Computed values

Formula, Symmetry, System, Theory, Remark, Result, lab value
hexagonal TaSi₂(11-21) surface, -, -, r²SCAN, -, surface energy 2.1 J/m², -
K2Mo9Se9, P63/m, -, r²SCAN, -, bulk modulus 27 GPa, -
Ca₄FeO₆(12-32) surface, "R-3c, #167", -, r²SCAN, -, surface energy 1.0 J/m², -
Fe2TiAl, Fm-3m, "(110) surface, slab: large", RPBE, -, adsorption energy of H by RPBE -0.825 eV, -
RbKSrNb₆Cl₁₈, "R3, #146", -, HSE, -, volume 25 Å³ per atom, -
TmNi₂Ge₂(103) surface, "I4/mmm, #139", -, RPBE, "on (103), C next to Ni, O to Ge and Tm", energy of CO2's fragments side by side in RPBE -1.44 eV, -
Ag₂GeO₃, "P2₁2₁2₁, #19", -, "an optimally tuned hybrid (PBE-based, with a spin-orbit correction)", -, "calculated excess of the least direct gap over the band gap, by the optimally tuned hybrid 0.01 eV", -
Zr2Si, I4/mcm, -, r²SCAN, -, volume 19 Å³ per atom, volume 19.39 Å³/atom (diffraction)
Ti₃Sn₇O₂₀(010) surface, "Cmmm, #65", -, "PET-MAD, on structures that it relaxed and DFT didn't", "on (010), C next to Sn, H to O", "barrier to splitting gaseous CH4 by a learned potential, which relaxed the structures 0.54 eV; barrier to splitting adsorbed CH4 by a learned potential, which relaxed the structures 0.86 eV; transition-state energy for splitting CH4 by a learned potential, which relaxed the structures 0.54 eV; energy of CH4's fragments side by side by a learned potential, which relaxed the structures -0.95 eV", -
Nd₃GaC₃, "Pmma, #51", -, r²SCAN+D4, -, formation energy -0.4 eV per atom, -
In₈As₇P, "F-43m, #216", Si interstitial (Siᵢ), r²SCAN+rVV10, -, binding energy of one added Si atom -3.85 eV; volume that one added Si atom takes up 22.9 Å³; change of the cell's net moment with one Si atom added 0.00 μB, -
Y3InTe6, Pnnm, -, r²SCAN, -, formation energy -1.3 eV per atom, -